DFT results

Task: estimate the DFT (r2SCAN) result for a Co3Ga2Sn2(101) slab (Immm, no. 71).
Answer: electron work function 4.58 eV

Task: estimate the the RPA on formation and cohesion (on r2SCAN's orbitals) result for BiAl(BO3)2 (C2).
Answer: ΔEf^RPA -2.48 eV per atom and RPA cohesive energy 5.65 eV per atom

Task: estimate the DFT (r2SCAN) result for an Y2BC2(103) slab (I4/mmm, no. 139).
Answer: surface energy σ 1.69 J m⁻²

Task: estimate the DFT (r2SCAN) result for Rb2NaAu7 (Cmmm, no. 65).
Answer: incompressibility 58 GPa

Q: What does DFT (r2SCAN) give for an Ag3Zr2F14(001) slab (C2/m, no. 12)?
A: The surface energy σ is 0.42 J m⁻².

Task: estimate the the calculation of magnetocrystalline anisotropy (cubic symmetry alone, to second order) result for TiFeSb (F-43m, no. 216).
Answer: magnetic anisotropy energy density K calculated self-consistently with r²SCAN 0.00 MJ/m³, MAE per magnetic atom (r2SCAN, self-consistent) 0.000 meV, self-consistent r2SCAN anisotropy field 0.0 T, (BH)max upper limit (r2SCAN, self-consistent) 0 kJ/m³ and hardness parameter κ from self-consistent r2SCAN calculations 0.00

Q: What does DFT (r2SCAN) give for La2Rh6B (Fm-3m)?
A: The magnetic moment is 0.00 μB/atom.

Q: What does r2SCAN+rVV10 give for Bi3O2S3 (I4/mmm, no. 139)?
A: The mean atomic volume is 20.5 Å³ per atom.
As measured, it has a volume of 20.31 Å³/atom (diffraction).

Task: estimate the hybrid DFT (HSE06) result for AgSbTe (Pnma, no. 62) (remark: without spin-orbit coupling).
Answer: calculated band-gap energy 0.14 eV

Q: What does DFT (r2SCAN) give for NaCl-type calcium selenide?
A: The shear modulus of elasticity is 36 GPa and the elastic modulus is 88 GPa.

Task: estimate the DFT (r2SCAN) result for the (100) surface of Cd2GeO4 (Fd-3m).
Answer: surface energy σ 0.90 J m⁻²

Q: What does DFT (r2SCAN) give for MgTaOs2 (Fm-3m)?
A: The calculated band-gap energy is 0.00 eV.

Q: What does diffusion Monte Carlo on cohesion (with LDA's fixed nodes) give for As4S5 (P21/m)?
A: The diffusion Monte Carlo cohesive energy is 3.06 eV per atom.

Task: estimate the r2SCAN, harmonic result for Y3Cu4Ge4 (Immm, no. 71) (element: Y).
Answer: lowest optical phonon frequency ω_opt(Γ) in r2SCAN (< 0 if imaginary) 35 cm^-1, ω_max(Γ) (r2SCAN, no LO-TO splitting) 239 cm^-1, lowest cell-doubling phonon frequency (r2SCAN, negative if imaginary) 53 cm^-1, largest imaginary phonon frequency (r2SCAN, given as negative, 0 if none) 0 cm^-1, highest r2SCAN phonon frequency 246 cm^-1 and average phonon frequency (r2SCAN) 153 cm^-1

Task: estimate the derived from the RPA on the spins' coupling (on r2SCAN+U's orbitals) result for Zn4MnTe4Se (I-4, no. 82) (remark: too small to rank the orders).
Answer: energy gain of the best antiparallel spin arrangement over parallel alignment in the random phase approximation 0.9 meV per magnetic atom

Q: What does DFT (r2SCAN) give for the (130) surface of Hf3ZnO (Cmcm)?
A: The electron work function is 3.94 eV.